Simulation summary

V3S4 (C2/m) by DFT-LDA -> net moment 0.2 μB per atom
H2FeO2, nanosheet by DFT (PBEsol) -> net moment 0.8 μB per atom
Ba2CrReO6 (Fm-3m), on the lattice of Sr2CrReO6 by DFT (PBEsol) (remark: doubtful) -> net moment 0.1 μB per atom
rhombohedral CoIr (R-3m), +1% equibiaxial strain in (0001) by LAK -> net moment 0.0 μB per atom
rhombohedral Zn4CdCuO6 (R3) by WC -> net moment 0.1 μB per atom
cubic Pt2TiLa (Fm-3m) by DFT (PBEsol) (remark: not the ground state) -> net moment 0.3 μB per atom
monoclinic Ni2Pt3Fe5 (P2/m) by r2SCAN meta-GGA -> net moment 1.7 μB per atom
trigonal NiAs2O6 (P-31m), +1% equibiaxial strain in (0001) by DFT (PBE) -> net moment 0.2 μB per atom
Fe3C (Pnma), +1.5% biaxial strain in the (100) plane by DFT (PBEsol) -> net moment 1.3 μB per atom [expt.: unstrained Fe3C (cementite, Pnma): saturation moment per atom = 1.2 μB (291 K, average per Fe atom at 18 C)]
MoZrHfSe6, nanosheet by DFT (PBE) -> net moment 0.2 μB per atom
orthorhombic In9Fe2Cs (Cmmm) by DFT (PBE) -> net moment 0.0 μB per atom
orthorhombic Fe2OF3 (Pmn2_1) by r2SCAN meta-GGA (remark: not the ground state; doubtful) -> net moment 1.5 μB per atom
rhombohedral FeGaO3 (R3c), at the lattice parameters of InFeO3 by SCAN -> net moment 1.0 μB per atom [expt.: unstrained FeGaO3 (orthorhombic Pc2_1n, Pna21): saturation moment per atom = 0.09 μB (ceramic, 5 K, vibrating sample magnetometry)]
FeV2O6, nanosheet by HSE06 hybrid DFT -> net moment 0.2 μB per atom
FePt3Ni2 (Pmmm) by WC -> net moment 0.9 μB per atom
orthorhombic MnKAsO4 (Pna2_1) by r2SCAN meta-GGA -> net moment 0.0 μB per atom
tetragonal Cr2OSe (P-4m2), ferromagnetic configuration by DFT-LDA -> net moment 1.4 μB per atom
WCrSe6 (P4/mmm) by DFT (PBEsol) (remark: doubtful) -> net moment 0.2 μB per atom
H2MnO2, nanosheet by DFT (PBEsol) -> net moment 1.0 μB per atom
CdCl2-type NiCl2 (R-3m), -4.5% biaxial strain in the (0001) plane, other dimensions held by PBE+D3(BJ) -> net moment 0.7 μB per atom
FeB-type MnB (Pnma), under 3 GPa by DFT (PBEsol) -> net moment 0.9 μB per atom [expt.: MnB (Pnma) at ambient pressure: saturation moment per atom = 0.96 μB (extrapolated to 0 K)]
NiPt6Ga (P4/mmm) by DFT (PBE) -> net moment 0.0 μB per atom
tetragonal Co3Fe (P4/mmm), +2% equibiaxial strain in (001) by DFT (PBEsol) -> net moment 1.8 μB per atom
orthorhombic Cr4In2O9 (Pbam) by r2SCAN meta-GGA -> net moment 0.7 μB per atom